Calculated properties

rhombohedral Ag2CuAl4 (R3m) (-1% biaxial strain in the (0001) plane) was studied in GGA-PBEsol, where its energy difference ΔE with respect to the unstrained lattice equals 1.833 meV per atom and its average in-plane normal stress (+ tensile, − compressive) equals -1.890 GPa.
tetragonal WCo3Al2 (P4/mmm) was studied in GGA-PBEsol, where its electronic density of states near the Fermi level (within about 0.2 eV) equals 0.473 states/eV per atom.
Within GGA-PBEsol, cubic Ba2YNbO6 (Fm-3m) is found to have a lattice parameter a of 8.406 Å, a ρ_calc of 6.178 g/cc, a mean nearest-neighbor separation of 2.208 Å, a distance from oxygen to the closest atom in its first coordination shell of 1.987 Å and a maximum distance from O to its first-shell neighbors of 2.216 Å. Experimentally, Ba2YNbO6 (Fm-3m) has a = 8.434 Å (295 K, powder XRD) and a density of 6.11 g/cm³.
triclinic TeSe3O (P1) (+4.5% uniaxial strain along [010]) was studied in PET-OMAD-S (machine-learned potential), where its cell volume per atom equals 24.8 A^3/atom.